Calculated properties

Q: What does PBEsol+D3 give for Sr2SiF8 [C2/m]?
A: The calculated energy band gap is 6.62 eV.

Task: estimate the HISS+SOC result for a free-standing 2D crystal of YHBrI [P-3m1] (1-layer slab).
Answer: calculated energy band gap 4.41 eV

Task: estimate the r2SCAN result for a free-standing 2D crystal of Ge₂Si₁₀H₃ (F substituted for the outermost H atoms).
Answer: calculated energy band gap 0.76 eV

Q: What does HISS give for the (010) surface of Y7Pd2S2 [Imm2] (14.9 Å film)?
A: The calculated energy band gap is 0.00 eV.

Q: What does HSE12s+SOC give for Pt2Mg3 [C2/m]?
A: The calculated energy band gap is 0.00 eV.

Task: estimate the HSE06 result for the LuIrSn(10-10) surface [P-62m] (film thickness 12.9 Å).
Answer: calculated energy band gap 0.00 eV

In the lab, AgAlO2 (Pna21) shows an optical gap of 2.8 eV (give or take 0.1, at an unstated temperature, by diffuse reflectance, on a powder).
Task: estimate the HSE06 result for the (110) surface of AgAlO2 [I-42d] (7.0 Å film).
Answer: calculated energy band gap 2.80 eV

Q: What does HSE06 give for a film with its surfaces parallel to the (10-10) planes of MgCd₃Zn₂S₆ (thickness ≈ 12 Å, indexed as {11-20} in the underlying hexagonal cell, Se substituted for the outermost S)?
A: The calculated energy band gap is 3.20 eV.

Q: What does PBEsol give for the Ta₂Nb₂Ru(001) surface [I4/mmm] (film thickness 16.3 Å)?
A: The calculated energy band gap is 0.00 eV.

Task: estimate the HISS result for the (0001) surface of RuRh3 [P63/mmc] (4.3 Å film).
Answer: calculated energy band gap 0.00 eV

Task: estimate the r2SCAN result for CaSnTeO6 [P312].
Answer: calculated energy band gap 3.45 eV

Q: What does HSE06 give for the (100) surface of NbW2 [Cmmm] (9.6 Å film)?
A: The calculated energy band gap is 0.00 eV.